When CdHgSe2 [Cm] is calculated with Stillinger-Weber (force field) (remark: without LO-TO splitting), the highest phonon wavenumber at q = 0 (without LO–TO splitting) is 246 1/cm.
We ran r2SCAN on La$_{2}$Au [R$\bar{3}$m] and found that its enthalpy of formation is -0.5 eV per atom.
We ran r2SCAN on TiZn$_{2}$Ge [P4/mmm] (lattice fixed to that of HfZn$_{2}$Ge) and found that its intrinsic resistivity at 300 K is 15 uOhm cm.
We ran LDA on Hg$_{4}$S$_{3}$Te [R3m] (remark: doubtful: it includes the strain energy of another functional's geometry) and found that its enthalpy of formation is -0.2 eV per atom.
We ran vdW-DF3-opt1 on MgZn$_{2}$SbS$_{4}$ [I$\bar{4}$2m] and found that its cell volume per atom is 23 Å³/atom.
When Sc$_{3}$Ag$_{2}$Zn [P4/mmm] is calculated with r2SCAN, the enthalpy of formation is -0.3 eV per atom.
We ran HSE06 on chalcostibite CuSbS$_{2}$ (under uniaxial strain of +3.6% in the [100] direction) and found that its cell volume per atom is 22 Å³/atom. In experiments on unstrained CuSbS2 (Pnma), the volume is 20.70 Å³/atom (diffraction).
When Mg$_{3}$TaPd$_{4}$ [P4/mmm] (lattice fixed to that of Mg$_{3}$HfPd$_{4}$) is calculated with HSE06, the computed E$_{gap}$ is 0.0 eV.
When GeSiO$_{4}$ [Cmmm] (8 GPa) is calculated with r2SCAN, the lowest ω$_{opt}$(Γ) (< 0 if imaginary) is 184.8 1/cm, the mean phonon thermal conductivity κ$_{ph}$ at a temperature of 300 K is 68.16 W/mK and the isotopically pure lattice thermal conductivity κ$_{pure}$ at 300 K, averaged over x, y and z is 72.33 W/mK.
We ran PBEsol on Li$_{2}$Tl$_{2}$STe$_{2}$Se [C2] (remark: doubtful) and found that its one-third of the trace of the high-frequency dielectric tensor is 9.801 and its orientationally averaged refractive index in the long-wavelength limit is 3.131.
We ran r2SCAN+SOC on MnC4 [Pnnm] (on the lattice of MnB4) and found that its mean density of states in a window of roughly ±0.2 eV centred on E$_{F}$ is 0.272 states/eV per atom, its largest local magnetic moment (spin contribution) is 1.933 μ_B and its maximum absolute site-resolved orbital moment m$_{orb}$ is 0.002 μ_B.
We ran HSE06 on 3R-CuGaO$_{2}$ and found that its lowest ω$_{opt}$(Γ) (< 0 if imaginary) is 129.7 1/cm.
When L12 Pd$_{3}$Sn [Pm$\bar{3}$m] ((110) biaxial strain, ε = +1%) is calculated with PBEsol, the computed E$_{gap}$ is 0.0 eV.
When In4GeP2S [I-42m] is calculated with PET-MAD-S 1.6 (machine-learned potential), the enthalpy of formation is -0.3 eV per atom.
When Li$_{3}$VTe$_{4}$ [P$\bar{4}$3m] is calculated with PBEsol, the enthalpy of formation is -0.5 eV per atom.
When MgCdSn2O6 [Pm] is calculated with PBEsol, the cell volume per atom is 14 Å³/atom.
We ran r2SCAN on CdB$_{2}$O$_{4}$ [Cccm] (under uniaxial strain of +1.6% in the [100] direction) and found that its a is 4.099 angstrom, its lattice constant b is 8.039 angstrom, its lattice parameter c is 8.054 angstrom, its calculated density is 4.956 g cm⁻³, its average distance from each atom to its closest neighbor is 1.613 angstrom and its d$_{min}$(B–first shell) is 1.471 angstrom.
We ran LAK on MgCd$_{2}$SSe$_{2}$ [Immm] (remark: doubtful) and found that its average electron effective mass is 0.25 mₑ.
We ran r2SCAN on Nb3MoRu2 [P4/mmm] and found that its enthalpy of formation is -0.3 eV per atom.
We ran MACE-MPA-0 (machine-learned potential) on V5Pt [Cmmm] (on the lattice of Ta5Pt) and found that its lowest ω$_{opt}$(Γ) (< 0 if imaginary) is -58.00 1/cm.
We ran HSE06+D3(BJ) on IrSnSe$_{4}$ [C2/m] ((100) biaxial strain, ε = +1.6%) and found that its mean density of states in a window of roughly ±0.2 eV centred on E$_{F}$ is 0.390 states/eV per atom, its ΔE vs. the undeformed cell is 5.978 meV per atom and its average in-plane normal stress (+ tensile, − compressive) is 2.708 GPa.
When Pb$_{5}$HgSe$_{6}$ [C2/m] is calculated with LDA, the cell volume per atom is 26 Å³/atom.
We ran HSE06 on Mn$_{3}$ZnS$_{2}$Te$_{2}$ [Pm] (+3.6% shear deformation between [001] and [010]) (remark: doubtful: the differences between the cells may be largely numerical noise or rounding) and found that its highest zone-center phonon frequency of the computed cell is 314.8 1/cm.
When YTiPt$_{4}$Al$_{2}$ [P$\bar{6}$m2] is calculated with SCAN (remark: doubtful: it includes the strain energy of another functional's geometry), the enthalpy of formation is -1.3 eV per atom.